DFT results

## NaCr2F6 in P-31c, trigonal
DFT-PBE results
maximum local magnetic moment: 2.89 Bohr magnetons
net magnetization: 0.74 T
modulus of the electron spin polarization P(EF): 100 %
FM stabilisation energy against the most favourable competing order: 39 meV per magnetic atom

## Mn2VO6 in P42/mnm, tetragonal
r²SCAN+U results
maximum local magnetic moment: 2.72 Bohr magnetons
net magnetization: 0.95 T
FM stabilisation energy against the most favourable competing order: 15.6 meV per magnetic atom

## RbFeO2 (rubidium ferrite) in Pna21, orthorhombic
r²SCAN+U results
maximum local magnetic moment: 3.67 Bohr magnetons
net magnetization: 0.00 T
FM stabilisation energy against the most favourable competing order: -332.6 meV per magnetic atom
measured: RbFeO2 (Pbca): ordered moment = 3.925 μB (for Fe, neutron powder diffraction)

## VMoBr6 in P42/m
r²SCAN+U+rVV10 results
maximum local magnetic moment: 2.27 Bohr magnetons
net magnetization: 0.00 T
FM stabilisation energy against the most favourable competing order: -41 meV per magnetic atom

## Fe2RhIrAl in I4mm
DFT-r2SCAN results
maximum local magnetic moment: 3.23 Bohr magnetons
net magnetization: 1.30 T
modulus of the electron spin polarization P(EF): 30 %
FM stabilisation energy against the most favourable competing order: 30.4 meV per magnetic atom

## Cu2TcCl6 in R-3
r²SCAN+rVV10 results
maximum local magnetic moment: 1.92 Bohr magnetons
net magnetization: 0.00 T
FM stabilisation energy against the most favourable competing order: -19 meV per magnetic atom

## Fe2BS in P63/mmc, hexagonal
DFT-r2SCAN results
maximum local magnetic moment: 2.36 Bohr magnetons
net magnetization: 0.00 T
modulus of the electron spin polarization P(EF): 0.0 %
FM stabilisation energy against the most favourable competing order: -5 meV per magnetic atom

## EuPdSn2 in Cmcm, orthorhombic
DFT-r2SCAN results
maximum local magnetic moment: 6.83 Bohr magnetons
net magnetization: 0.85 T
modulus of the electron spin polarization P(EF): 30 %
FM stabilisation energy against the most favourable competing order: 1 meV per magnetic atom

## RbCo2Ni2As2 in R-3m, rhombohedral
DFT-r2SCAN results
maximum local magnetic moment: 1.91 Bohr magnetons
net magnetization: 0.00 T
modulus of the electron spin polarization P(EF): 0.0 %
FM stabilisation energy against the most favourable competing order: -1 meV per magnetic atom

## CoFe2TcO6 in R32, rhombohedral
r²SCAN+U results
maximum local magnetic moment: 3.89 Bohr magnetons
net magnetization: 0.00 T
FM stabilisation energy against the most favourable competing order: -216 meV per magnetic atom

## NaMnOF in P3m1, trigonal
r²SCAN+U results
maximum local magnetic moment: 3.99 Bohr magnetons
net magnetization: 0.00 T
FM stabilisation energy against the most favourable competing order: -122 meV per magnetic atom

## CoMnF6 in P-1
r²SCAN+U results
maximum local magnetic moment: 2.64 Bohr magnetons
net magnetization: 0.00 T
FM stabilisation energy against the most favourable competing order: -2.7 meV per magnetic atom

## Na2AgI4 in P63/mmc, hexagonal
DFT-r2SCAN results
remark: the magnetic order is undecided
maximum local magnetic moment: 0.19 Bohr magnetons
net magnetization: 0.00 T
modulus of the electron spin polarization P(EF): 0.0 %
FM stabilisation energy against the most favourable competing order: -2 meV per magnetic atom

## CsCoO2 in I4122, tetragonal
r²SCAN+U results
maximum local magnetic moment: 2.69 Bohr magnetons
net magnetization: 0.00 T
FM stabilisation energy against the most favourable competing order: -333 meV per magnetic atom
measured: CsCoO2 (Cmce): ordered moment = 2.628 μB (for Co, 300 K, neutron powder diffraction)

## CuNi2TeO6 in P1, triclinic
DFT-r2SCAN results
maximum local magnetic moment: 1.63 Bohr magnetons
net magnetization: 0.11 T
FM stabilisation energy against the most favourable competing order: -20.6 meV per magnetic atom

## Cr2TaWO8 in P2, monoclinic
DFT-PBEsol results
maximum local magnetic moment: 2.40 Bohr magnetons
net magnetization: 0.00 T
modulus of the electron spin polarization P(EF): 0.0 %
FM stabilisation energy against the most favourable competing order: -6 meV per magnetic atom

## Co8Te in I4/mmm
DFT-r2SCAN results
maximum local magnetic moment: 1.87 Bohr magnetons
net magnetization: 1.52 T
modulus of the electron spin polarization P(EF): 64 %
FM stabilisation energy against the most favourable competing order: 214 meV per magnetic atom

## Ni2Pd4CuZn in I4/mmm, tetragonal
DFT-r2SCAN results
remark: the magnetic order is undecided
maximum local magnetic moment: 1.04 Bohr magnetons
net magnetization: 0.28 T
modulus of the electron spin polarization P(EF): 69 %
FM stabilisation energy against the most favourable competing order: 2 meV per magnetic atom

## Tl2FeCl5 in P4/mmm, tetragonal
r²SCAN+U+rVV10 results
maximum local magnetic moment: 4.00 Bohr magnetons
net magnetization: 0.00 T
FM stabilisation energy against the most favourable competing order: -120 meV per magnetic atom

## Mn(HF2)2 in I4/mcm, tetragonal
r²SCAN+U+rVV10 results
maximum local magnetic moment: 4.41 Bohr magnetons
net magnetization: 0.00 T
FM stabilisation energy against the most favourable competing order: -7 meV per magnetic atom

## Ag3Co2F7 in P-1, triclinic
r²SCAN+U results
maximum local magnetic moment: 2.61 Bohr magnetons
net magnetization: 0.00 T
FM stabilisation energy against the most favourable competing order: -11 meV per magnetic atom

## ordered MnSe0.4S0.6 in R3m, rhombohedral
r²SCAN+rVV10 results
maximum local magnetic moment: 4.15 Bohr magnetons
net magnetization: 0.00 T
FM stabilisation energy against the most favourable competing order: -179 meV per magnetic atom

## Sr2Fe2O5 in Cmmm, orthorhombic
r²SCAN+U results
maximum local magnetic moment: 3.73 Bohr magnetons
net magnetization: 0.00 T
FM stabilisation energy against the most favourable competing order: -316 meV per magnetic atom
measured: Sr2Fe2O5 (Pnma): ordered moment = 4.5 μB (for Fe, 77 K)

## CaVF6 in R-3, rhombohedral
r²SCAN+U results
remark: the magnetic order is undecided
maximum local magnetic moment: 0.79 Bohr magnetons
net magnetization: 0.10 T
FM stabilisation energy against the most favourable competing order: 0.0 meV per magnetic atom